First-principles data

compound, space group, case, method, remark, result, lab value
InGa4AlN6, P3m1, "neutral In-on-Ga antisite (site 3 of 4), 36-atom cell", HSE06@PBE, -, calculated width of the largest electronic gap close to EF 1.994 eV; calculated HOMO-LUMO gap 1.994 eV, -
titanium platinum silicide (TiPtSi), No. 216, "(110) surface plane, 6.3 Å film", PET-OMAD-S (machine-learned potential), -, surface energy γ 2.2 J/m^2, -
barium lead hydride (BaPbH6), No. 166, "(11-20) surface plane, 7.2 Å film", PBEsol, -, slab thickness between the outermost nuclei 6.373 angstrom; minimum nearest-neighbour distance 1.879 angstrom, -
GaAlNAs, No. 160, "(11-20) surface plane, 7.1 Å film", PBE+D3, -, calculated minimum direct band gap 0.472 eV, -
Al3PAs2, No. 156, "(11-20) surface plane, 6.0 Å film", HSE06, -, calculated band gap 1.0 eV, -
hafnium titanium carbide (Hf5TiC6), No. 12, -, PBEsol, -, ΔHf -1.0 eV/atom, -
Ni3Sn2, Pnma, "(100) surface, 3.5 Å film", PBEsol, -, workfunction 4.3 eV, -
CdIn4As4S, No. 160, "(11-20) surface plane, 4.3 Å film", PBE+D3(BJ), doubtful: it includes the strain energy of another functional's geometry, surface energy γ 0.5 J/m^2, -
SnSi2Ge3, P3m1, "Bi substituting for Sn, 1 in 4", r2SCAN, -, "near-Fermi-level density of states (DOS, window half-width ≈ 0.4 eV) 0.151 states/eV per atom", -
Si, -, "(001) surface plane, 6.8 Å film, hydrogen-capped", LDA, -, CBM depth below vacuum 3.8 eV, -
ordered In0.4Ga0.6N, No. 5, "neutral point defect v_N (site 1 of 3), 30-atom cell, from the pure elements", PBE+D3(BJ), doubtful: it includes the strain energy of another functional's geometry, ΔEf 2.8 eV, -
ordered Mg0.25Cd0.25Zn0.5O, No. 156, -, LDA, -, bulk modulus K 134 GPa, -
Li2CN2, I4/mmm, "(100) surface, 5.6 Å film", MACE-MPA-0 (machine-learned potential), -, surface energy γ 0.5 J/m^2, -
TiGeN2O, Cc, -, PBEsol, -, mean atomic volume 15 A^3/atom, -
3R-WS2, R3m, "sheet, 2 layers", optB88-vdW, doubtful, ionization potential (IP) 5.6 eV, "WS2 (R3m): ionisation energy = 5.74 eV (film, 1 layer)"
scandium indium nitride (Sc2InN3), No. 71, -, PET-OMat-S (machine-learned potential), -, ScN–InN mixing energy (Fm-3m endmembers as reference) 39.59 meV/atom, -
rock-salt PbSe, No. 225, "(110) surface plane, 13.2 Å film", LDA, doubtful: it includes the strain energy of another functional's geometry, surface energy γ 0.5 J/m^2, -
GeSe2, No. 122, "neutral point defect v_Se, 24-atom cell", PBE, -, mean radial displacement of the defect's first coordination shell (positive outward) -0.402 angstrom; largest host-atom relaxation distance 0.580 angstrom, -
AuCu5, -, "(001) film, about 13 Å thick ({111} on the underlying cubic axes)", LDA, -, "near-Fermi-level density of states (DOS, window half-width ≈ 0.2 eV) 0.303 states/eV per atom", -
nickel tin antimonide (Ni3Sn2Sb2), No. 12, "(001) surface plane, 15.5 Å film", PBE, -, surface energy γ 0.6 J/m^2, -
InBi intermetallic, No. 129, -, PBE, -, mean atomic volume 31 A^3/atom, volume = 29.88 Å³/atom (diffraction)
tantalum titanium carbide (Ta2TiC3), No. 139, "(001) surface plane, 13.2 Å film", LDA, -, workfunction 3.9 eV, -
zinc-blende AlP, -, -, PBE, -, mean atomic volume 21 A^3/atom, -
nickel sulfide (NiS), No. 225, "(001) surface plane, 11.6 Å film", PBEsol, -, DOS(EF) 0.719 states/eV per atom, -
Al2GaPAs2, No. 44, "(100) surface plane, 7.9 Å film", HSE06@PBE, -, calculated band gap 1.8 eV, -
ordered Na0.5Li0.5CaHSiO4, No. 1, -, PBEsol, -, mean atomic volume 11 A^3/atom, -
MnP-type PtSi, -, "(001) surface plane, 11.8 Å film", PBE, doubtful: it includes the strain energy of another functional's geometry, surface energy γ 1.5 J/m^2, -
NiAl intermetallic, No. 166, "(10-10) surface plane, 5.5 Å film", MACE-MPA-0 (machine-learned potential), -, surface energy γ 1.6 J/m^2, -
orthorhombic SnF2, -, "(001) surface plane, 12.4 Å film", PBE, -, ionization potential (IP) 5.4 eV, -
ruthenium niobium oxide (RuNbO4), No. 65, "(100) surface plane, 9.7 Å film", PBEsol, -, workfunction 4.8 eV, -
ordered Hf0.6Zr0.4N, No. 12, -, PET-MAD-S 1.6 (machine-learned potential), without LO-TO splitting, highest phonon wavenumber at q = 0 (without LO–TO splitting) 507 cm-1, -
L12 ScPt3, -, -, PBE, -, "near-Fermi-level density of states (DOS, window half-width ≈ 0.4 eV) 0.602 states/eV per atom", -